Simulation summary

HSE06 hybrid DFT gives Ba3Zn2P4 (C2/m, #12) a theoretical smallest valence-to-conduction band separation at the same k-point of 0.35 eV, a theoretical band gap with SOC of 0.23 eV, a density ρ of 4.75 g/cm^3 and a formation energy with respect to competing phases of 5 meV atom⁻¹.

HSE06 hybrid DFT gives Ba2GaTe4 (P21/c, #14) a theoretical smallest valence-to-conduction band separation at the same k-point of 1.09 eV and a theoretical band gap with SOC of 0.99 eV.

HSE06 hybrid DFT predicts that γ-Er2Si2O7 (remark: 4f levels left out) has a theoretical smallest valence-to-conduction band separation at the same k-point of 6.78 eV.

HSE06 hybrid DFT predicts that LiGa(BO3)(OH)·H2O (Cc, #9) has a theoretical smallest valence-to-conduction band separation at the same k-point of 6.68 eV and a theoretical band gap with SOC of 6.44 eV.

HSE06 hybrid DFT predicts that SiSe2 (I-42d) has a theoretical smallest valence-to-conduction band separation at the same k-point of 3.33 eV and a theoretical band gap with SOC of 3.21 eV. Experiment gives SiSe2 (phase not stated) a band gap of 2.4 eV.

HSE06 hybrid DFT predicts that V2SiO4 (Pnma, #62) has a theoretical smallest valence-to-conduction band separation at the same k-point of 3.13 eV.

HSE06 hybrid DFT predicts that KScTe2 (R-3m) has a theoretical smallest valence-to-conduction band separation at the same k-point of 2.24 eV and a theoretical band gap with SOC of 1.23 eV.

r2SCAN+rVV10 predicts that HgCd4Te5 (I-4) has a theoretical smallest valence-to-conduction band separation at the same k-point of 0.83 eV. When HgCd4Te5 (alloy, F-43m) is measured, the band gap is 1.05 eV (300 K, optical transmission).

r2SCAN+rVV10 gives NaCl-type BaO a theoretical smallest valence-to-conduction band separation at the same k-point of 2.27 eV. Measurements on BaO (Fm-3m) find a smallest direct gap of 3.98 eV (NaCl type, single crystal, 2 K, direct gap at X point).

HSE06 hybrid DFT predicts that LuBi2O4Cl (P4/mmm, #123) has a theoretical smallest valence-to-conduction band separation at the same k-point of 2.77 eV and a theoretical band gap with SOC of 2.28 eV.

HSE06 hybrid DFT predicts that RbInO (C2/m, #12) has a theoretical smallest valence-to-conduction band separation at the same k-point of 1.71 eV.

HSE06 hybrid DFT predicts that ceria (CeO2) (Fm-3m) has a theoretical smallest valence-to-conduction band separation at the same k-point of 3.67 eV and a theoretical band gap with SOC of 3.46 eV. In the lab, it shows a smallest direct gap of 3.27 eV (cubic fluorite, powder, UV-vis absorption) and a band gap of 3.25 eV (fluorite, powder, diffuse reflectance).

HSE06 hybrid DFT predicts that Li2MgGeO4 (Pmn21, #31) has a theoretical smallest valence-to-conduction band separation at the same k-point of 5.81 eV and a theoretical band gap with SOC of 5.81 eV. Measurements on it find a band gap of 5.47 eV (orthorhombic Pmn2_1, powder, 300 K, diffuse reflectance spectroscopy).

HSE06 hybrid DFT predicts that PbTi2O5 (Pmmn, #59) has a theoretical smallest valence-to-conduction band separation at the same k-point of 4.24 eV, a theoretical band gap with SOC of 4.05 eV, a density ρ of 5.60 g/cm^3 and a formation energy with respect to competing phases of 22 meV atom⁻¹.

r2SCAN+U gives Li2TiVO5 (P4/nmm, #129) a theoretical smallest valence-to-conduction band separation at the same k-point of 2.24 eV.

HSE06 hybrid DFT gives CuGaTeS (Cc, #9) a theoretical smallest valence-to-conduction band separation at the same k-point of 1.62 eV.

HSE06 hybrid DFT gives SrGeO4H2 (I-42d, #122) a theoretical smallest valence-to-conduction band separation at the same k-point of 6.26 eV, a theoretical band gap with SOC of 6.16 eV, a density ρ of 4.14 g/cm^3 and a formation energy with respect to competing phases of 21 meV atom⁻¹.

HSE06 hybrid DFT gives TlCd(NO2)3 (R3, #146) a theoretical smallest valence-to-conduction band separation at the same k-point of 3.81 eV and a theoretical band gap with SOC of 3.60 eV.

HSE06 hybrid DFT predicts that BaC2O2N2 (R-3c, #167) has a theoretical smallest valence-to-conduction band separation at the same k-point of 6.05 eV and a theoretical band gap with SOC of 6.00 eV.

HSE06 hybrid DFT gives YRhO3 (Pnma, #62) a theoretical smallest valence-to-conduction band separation at the same k-point of 2.63 eV and a theoretical band gap with SOC of 2.60 eV.

HSE06 hybrid DFT gives Ti3SnO8 (P2/m) a theoretical smallest valence-to-conduction band separation at the same k-point of 3.44 eV and a theoretical band gap with SOC of 3.44 eV.

HSE06 hybrid DFT gives CdIn4As4Se (R3m, #160) a theoretical smallest valence-to-conduction band separation at the same k-point of 0.44 eV and a theoretical band gap with SOC of 0.31 eV.

HSE06 hybrid DFT gives Cu2ZnSiTe2S2 (C2) a theoretical smallest valence-to-conduction band separation at the same k-point of 1.63 eV and a theoretical band gap with SOC of 1.53 eV.

HSE06+D3 gives TaMo7F48 (Immm, #71) a theoretical smallest valence-to-conduction band separation at the same k-point of 0.99 eV, a density ρ of 2.85 g/cm^3 and a formation energy with respect to competing phases of 60 meV atom⁻¹.

HSE06 hybrid DFT gives AgBi5Nb4O18 (Cm) a theoretical smallest valence-to-conduction band separation at the same k-point of 3.74 eV and a theoretical band gap with SOC of 3.27 eV.

HSE06 hybrid DFT gives Na2GeOS2 (Cmc21, #36) a theoretical smallest valence-to-conduction band separation at the same k-point of 4.09 eV.

HSE06 hybrid DFT predicts that Cs2TiS3 (Cmcm, #63) has a theoretical smallest valence-to-conduction band separation at the same k-point of 2.23 eV and a theoretical band gap with SOC of 2.23 eV.

HSE06 hybrid DFT gives Ca2Zn2As3 (C2/m, #12) a theoretical smallest valence-to-conduction band separation at the same k-point of 0.86 eV and a theoretical band gap with SOC of 0.81 eV.

HSE06 hybrid DFT predicts that Ba3TiO5 (I4/mcm) has a theoretical smallest valence-to-conduction band separation at the same k-point of 4.17 eV and a theoretical band gap with SOC of 4.14 eV.

HSE06 hybrid DFT predicts that Mg2Cd2Te3Se (C2, #5) has a theoretical smallest valence-to-conduction band separation at the same k-point of 2.32 eV.

HSE06 hybrid DFT gives In12Ga4Ir2O15 (Pnn2) a theoretical smallest valence-to-conduction band separation at the same k-point of 2.41 eV and a theoretical band gap with SOC of 2.38 eV.

HSEsol gives Mn3Ga2O8 (C2/m) a theoretical smallest valence-to-conduction band separation at the same k-point of 2.67 eV, a density ρ of 5.00 g/cm^3 and a formation energy with respect to competing phases of 8 meV atom⁻¹.